DFT results

r²SCAN run on monoclinic RaCaBr4 (space group C2/m) finished: highest zone-center phonon frequency of the computed cell = 169.6 cm⁻¹
GGA-PBEsol run on beta-tellurium trioxide, uniaxially strained by +1% along [0001] finished: strain energy per atom = 0.684 meV per atom, stress along the uniaxial loading direction (positive for tension) = 1.896 GPa
HSE run on BeHg2Te3 (space group P3m1) finished: calculated bandgap = 0.69 eV
PBEsol+D3(BJ) run on orthorhombic Na2POF5 (space group Imm2) finished: me* = 0.61 m_e
rev-vdW-DF2 run on AuAlTe2 (space group I-42d) (remark: doubtful: the gap is so narrow that the bands may be crossed or inverted) finished: calculated Eg^dir = 0.056 eV
MACE-MPA-0 (machine-learned potential) run on VRu2 (space group Immm), -1.6% biaxial strain in the (100) plane (remark: without LO-TO splitting) finished: highest optical phonon frequency at Γ = 203 cm⁻¹
r²SCAN run on monoclinic CuNiO2 (space group C2/m), ε_biax = +0.5% in the (001) plane (remark: doubtful; without LO-TO splitting) finished: highest optical phonon frequency at Γ = 545 cm⁻¹
LDA+SOC run on wurtzite CdSe (space group P63mc) finished: calculated bandgap = 0.21 eV [measured: band gap = 1.73 eV (bulk)]
HSE run on cubic silver thiophosphate (space group P-43m) finished: calculated bandgap = 1.15 eV [measured: Ag3PS4 (Pmn21): band gap = 2.43 eV (powder, diffuse reflectance)]
HSE run on tetragonal GdSnN (space group P4/nmm), at p = 0.5 GPa finished: D(E) averaged from about 0.2 eV below to about 0.2 eV above EF = 0.369 states/eV per atom, spin polarization near EF = 38.61 %, maximum local spin moment = 6.929 μB
r²SCAN run on orthorhombic InAl5As6 (space group C222) finished: lattice constant a = 5.746 angstrom, lattice constant b = 17.23 angstrom, lattice parameter c = 5.746 angstrom, ρ_calc = 4.082 g cm⁻³, nearest-neighbor distance averaged over all atoms = 2.473 angstrom
r2SCAN+D4 run on trigonal In2Al4P3As3 (space group P3m1), in the unit cell of Ga2Al4P3As3 finished: min. optical phonon freq. at Γ (imag. as negative) = 35.06 cm⁻¹, average ε∞ = 8.198, polarization-averaged long-wavelength refractive index = 2.863, birefringence Δn (ne − no) = 0.101
r²SCAN run on ZrTiZn10 (space group C2/m) finished: volume per atom = 15.1 Å³/atom
GGA-PBEsol run on tetragonal molybdenum dioxide (space group P42/mnm), in the unit cell of VO2 (remark: without LO-TO splitting) finished: highest optical phonon frequency at Γ = 909 cm⁻¹ [measured: MoO2 (monoclinic, P21/c): highest zone-centre phonon = 740 cm⁻¹ (film, Raman spectroscopy)]
HSE12 run on rhombohedral PdGaO2 (space group R-3m) finished: calculated bandgap = 0.00 eV
r²SCAN run on orthorhombic ordered In0.25Ga0.75P0.25As0.75 (space group Amm2) (remark: without LO-TO splitting) finished: highest optical phonon frequency at Γ = 314 cm⁻¹
mBEEF run on orthorhombic ZrIrRhNi (space group Pmmm) finished: formation energy per atom = -0.67 eV atom⁻¹
MACE-MPA-0 (machine-learned potential) run on rhombohedral SrAlGaB2O7 (space group R3), ε_biax = +1.5% in the (0001) plane finished: min. optical phonon freq. at Γ (imag. as negative) = 42.51 cm⁻¹
GGA-PBEsol run on tetragonal PdAuAgCu (space group P4mm) finished: D(E) averaged from about 0.2 eV below to about 0.2 eV above EF = 0.330 states/eV per atom, Fermi velocity averaged over the Fermi surface = 8.006 10⁵ m/s, G_Hill = 42.87 GPa, polycrystalline Young's modulus (Hill) = 118.3 GPa, c11 = 222.3 GPa, c12 = 115.7 GPa
r2SCAN+rVV10 run on monoclinic indium monoselenide (space group C2/m) (remark: doubtful: it relaxed to a cell whose proportions differ from the given one's by over 8%) finished: calculated Eg^dir = 1.552 eV [measured: InSe (layered): smallest direct gap = 1.42 eV (optical)]
PET-MAD-S 1.6 (machine-learned potential) run on WPdPt (space group Cmcm), +3.6% biaxial strain in the (100) plane, other dimensions held (remark: without LO-TO splitting) finished: highest optical phonon frequency at Γ = 200 cm⁻¹
GGA-PBEsol run on tetragonal CsMg2GaSe4 (space group I-42m) (remark: doubtful) finished: average ε∞ = 5.778, polarization-averaged long-wavelength refractive index = 2.404
HSE run on Ta3Mn3Ir3Al2Tl (space group Imm2), -0.75% biaxial strain in the (001) plane finished: calculated Eg^dir = 1.450 eV, strain energy per atom = 2.159 meV per atom, mean biaxial stress (tension positive) = -3.163 GPa
GW (G₀W₀@r2SCAN) run on tetragonal sodium hydrogen sulfide (space group I4/m), ε_biax = -1.2% in the (001) plane finished: calculated bandgap = 5.02 eV
CHGNet 0.3.0+D3(BJ) (machine-learned potential) run on SC16 gallium arsenide, ε_biax = +0.75% in the (111) plane finished: volume per atom = 20.7 Å³/atom [measured: unstrained GaAs (F-43m): volume = 22.59 Å³/atom (diffraction)]
GGA-PBEsol run on KIrSe2 (space group R3m) finished: min. optical phonon freq. at Γ (imag. as negative) = 97.08 cm⁻¹
GGA-PBEsol run on trigonal In3P2As (space group P3m1) finished: calculated bandgap = 0.15 eV
MACE-MPA-0 (machine-learned potential) run on Cr2MoIr6Zn3 (space group Cmmm) finished: volume per atom = 14.0 Å³/atom
r²SCAN run on monoclinic ordered NaAlS0.5Te0.5Se (space group C2) finished: me* = 0.25 m_e
HSE03 run on orthorhombic ordered Cd0.5Zn0.5O (space group Pmn21) finished: calculated Eg^dir = 1.373 eV
PET-OMat-S (machine-learned potential) run on monoclinic In2GaP2Bi (space group Cm) finished: volume per atom = 28.2 Å³/atom
GGA-PBEsol run on ZrAuCuSn (space group F-43m) finished: min. optical phonon freq. at Γ (imag. as negative) = 98.72 cm⁻¹